DFT results

DFT-PBE run on MgSe [No. 186] finished: volume per atom = 26.9 Å³/atom
DFT-PBE run on GeSi4C4Sn [No. 156], ε_biax = -0.8% in the (11-20) plane finished: volume per atom = 13.3 Å³/atom
DFT-r2SCAN run on GaAlInP3 [No. 156] finished: volume per atom = 22.1 Å³/atom
DFT-PBEsol run on anti-NiAs-type NbN, ε_biax = +1.6% in the (0001) plane finished: volume per atom = 10.7 Å³/atom [lab value: unstrained NbN (P63/mmc): volume = 10.55 Å³/atom (diffraction)]
rigid-ion Morse (force field) run on SnSi2O6 [No. 5], under uniaxial strain of +0.5% in the [100] direction finished: volume per atom = 14.9 Å³/atom
DFT-PBEsol run on La2RuAlO6 [No. 123], at a pressure of 8 GPa finished: volume per atom = 11.0 Å³/atom
DFT-PBEsol run on LuCoTeSe [No. 156] finished: volume per atom = 19.9 Å³/atom
PET-MAD-S 1.6+D3(BJ) (machine-learned potential) run on Cu2Ti3TeP6O24 [No. 146], ε_biax = -1.5% in the (0001) plane finished: volume per atom = 12.4 Å³/atom
Stillinger-Weber (force field) run on ordered HgS0.5Se0.5 [No. 115] finished: volume per atom = 26.6 Å³/atom
DFT-PBE run on naquite (FeSi) finished: volume per atom = 11.0 Å³/atom
DFT (LDA) run on SnGe [P63/mmc] finished: volume per atom = 23.0 Å³/atom
MACE-MPA-0 (machine-learned potential) run on LaInSTe [R3m] finished: volume per atom = 33.6 Å³/atom